Compound & Symmetry & System & Functional & Remark & Result & experiment \\
\hline
La$_2$Pd$_2$Cu & Immm & neutral La vacancy, 40-atom cell & PBEsol & - & electronic DOS in a window of about ±0.4 eV centered on the Fermi energy 0.728 states/eV per atom & - \\
(110)-oriented Sc$_5$Ag$_4$Zn surface & P4/mmm & 9.5 Å film & HSE06 & - & calculated electronic band gap 0.00 eV & - \\
Mg$_4$La$_3$Sc & P4/mmm & neutral La-on-Mg antisite (9-fold site), 32-atom cell, from the pure elements & PBEsol & - & defect formation energy 0.47 eV & - \\
Pt$_8$Al & I4/mmm & - & LDA & - & electronic DOS in a window of about ±0.2 eV centered on the Fermi energy 0.922 states/eV per atom & - \\
Nb$_{12}$Pd$_3$In & Pmmm & neutral Nb vacancy (site 1 of 5), 32-atom cell & HSE06 & - & electronic DOS in a window of about ±0.4 eV centered on the Fermi energy 0.773 states/eV per atom & - \\
SrMgPt$_2$Si$_2$ & P-3m1 & neutral Mg self-interstitial, 54-atom cell, from the pure elements & r2SCAN & - & defect formation energy 2.24 eV & - \\
RbIrTe$_2$ & R-3m & - & SCAN & - & conduction-band effective mass 0.24 m_e & - \\
MnCoS$_2$ & P-4m2 & 2D sheet, 2 layers & r2SCAN+rVV10 & - & electron work function 5.02 eV & - \\
PuSe (plutonium selenide) & Fm-3m & substitutional W on the Pu site, 1 in 16 & PBEsol & doubtful & ΔE$_{sub}$ 5.50 eV & - \\
SrGa$_2$B$_2$O$_7$ & Cmcm & neutral Ga vacancy, 48-atom cell & HSE06 & - & mean outward NN displacement Δr around the defect 0.177 Å; displacement d$_{max}$ of the most displaced host atom 0.267 Å & - \\
HfS$_2$ (hafnium(IV) sulfide) & I4$_1$/amd & substitutional P on the S site, 1 in 16 & optB88-vdW & doubtful & total spin moment m$_s$ of the cell 0.220 μB; largest on-site spin moment 0.044 μB & - \\
InGa$_3$Se$_3$S & Pm & 2D sheet, 1 layer & r2SCAN+D4+SOC & - & electron affinity χ 3.85 eV & - \\
boron carbide (B$_{13}$C$_2$) & - & substitutional N on the B site (next to 6 B), 1.92% N & r2SCAN & - & electronic DOS in a window of about ±0.4 eV centered on the Fermi energy 0.140 states/eV per atom & - \\
ordered GeS$_{0.5}$Se$_{0.5}$ & P2$_1$/c & 2D sheet, 2 layers & r2SCAN+rVV10 & - & VBM depth below vacuum 5.04 eV & GeS0.5Se0.5 (alloy, Pnma): ionisation energy 5.6 eV (XPS) \\
Co$_4$Ni$_5$Pt & Amm2 & - & HSE06 & doubtful: it includes the strain energy of another functional's geometry & heat of formation -0.17 eV per atom & - \\
InAl2As3 & Cc & (010) surface, 12.3 Å film & LDA & - & calculated lowest direct bandgap 1.271 eV & - \\